{"compound": "D022 MoNi3", "space_group": "I4/mmm", "method": "MACE-MPA-0 (machine-learned potential)", "cell volume per atom [A^3/atom]": 12.0, "measured": "MoNi3 (Pmmn): volume 11.90 Å³/atom (diffraction)"}
{"compound": "hexagonal Zr2Se", "space_group": "No. 194", "system": "under biaxial strain of +1% in the (11-20) plane", "method": "hybrid DFT (HSE06)", "cell volume per atom [A^3/atom]": 21.8, "measured": "unstrained Zr2Se (Pnnm): volume 19.91 Å³/atom (diffraction)"}
{"compound": "TaPd2Ni", "space_group": "P4/mmm", "system": "-3.6% biaxial strain in the (001) plane", "method": "PET-OMat-S (machine-learned potential)", "cell volume per atom [A^3/atom]": 14.2}
{"compound": "cubic TaNi5", "space_group": "No. 216", "method": "r2SCAN+rVV10", "cell volume per atom [A^3/atom]": 11.4}
{"compound": "AlB2-type scandium diboride", "method": "HSE03", "cell volume per atom [A^3/atom]": 10.0, "measured": "volume 10.08 Å³/atom (diffraction)"}
{"compound": "KRbAg2O4", "space_group": "Amm2", "system": "at 7.5 GPa", "method": "DFT (r2SCAN)", "cell volume per atom [A^3/atom]": 15.5}
{"compound": "triclinic ScO2 (scandium dioxide)", "space_group": "No. 2", "system": "under uniaxial strain of +1% in the [001] direction", "method": "DFT (r2SCAN)", "cell volume per atom [A^3/atom]": 11.0}
{"compound": "orthorhombic PbCdSn2Te2Se2", "space_group": "No. 47", "method": "mBEEF", "cell volume per atom [A^3/atom]": 29.2}
{"compound": "monoclinic In2BiSbS2", "space_group": "No. 8", "system": "under uniaxial strain of -2% in the [010] direction", "method": "vdW-DF3-opt1", "cell volume per atom [A^3/atom]": 28.6}
{"compound": "tetragonal GaAl2As3", "space_group": "No. 119", "method": "optPBE-vdW", "cell volume per atom [A^3/atom]": 23.8}
{"compound": "hexagonal YPd2Al", "space_group": "No. 194", "system": "pressure: 6 GPa", "method": "PET-OMAD-S (machine-learned potential)", "cell volume per atom [A^3/atom]": 17.4}
{"compound": "CaCo2SiP", "space_group": "Fmm2", "method": "optB88-vdW", "cell volume per atom [A^3/atom]": 14.6}
{"compound": "tetragonal Zn3Sc2Os", "space_group": "No. 123", "method": "DFT (r2SCAN)", "cell volume per atom [A^3/atom]": 16.5}
{"compound": "TaIrSi", "space_group": "F-43m", "system": "-0.75% biaxial strain in the (001) plane", "method": "BLYP", "cell volume per atom [A^3/atom]": 18.1, "measured": "unstrained TaIrSi (Pnma): volume 14.64 Å³/atom (diffraction)"}
{"compound": "cubic LaNiSb", "space_group": "No. 216", "method": "PET-OMat-S (machine-learned potential)", "cell volume per atom [A^3/atom]": 24.2}
{"compound": "rhombohedral AlGeSb", "space_group": "No. 166", "method": "PET-OMAD-S (machine-learned potential)", "cell volume per atom [A^3/atom]": 27.6}
{"compound": "cubic FrCdCl3", "space_group": "No. 221", "method": "LDA+SOC", "cell volume per atom [A^3/atom]": 27.1}
{"compound": "tetragonal RaNaSF", "space_group": "No. 129", "method": "PET-MAD-S 1.6 (machine-learned potential)", "cell volume per atom [A^3/atom]": 23.9}
{"compound": "cubic Ti4C3N", "space_group": "No. 221", "method": "MS2", "cell volume per atom [A^3/atom]": 9.9}
{"compound": "Pb4CdSe2Te3", "space_group": "R3m", "method": "PET-OMat-S (machine-learned potential)", "cell volume per atom [A^3/atom]": 31.9}
{"compound": "alpha-molybdic anhydride", "method": "HSE12s+SOC", "cell volume per atom [A^3/atom]": 12.8, "measured": "volume 12.68 Å³/atom (diffraction)"}
{"compound": "rock-salt aluminium nitride", "method": "optPBE-vdW", "cell volume per atom [A^3/atom]": 8.5, "measured": "AlN (P63mc): volume 10.43 Å³/atom (diffraction)"}
{"compound": "LaHf2Zn3In6", "space_group": "C2/m", "method": "SOGGA", "cell volume per atom [A^3/atom]": 20.5}
{"compound": "orthorhombic Ni5Sb", "space_group": "No. 65", "method": "DFT (PBEsol)", "cell volume per atom [A^3/atom]": 11.7}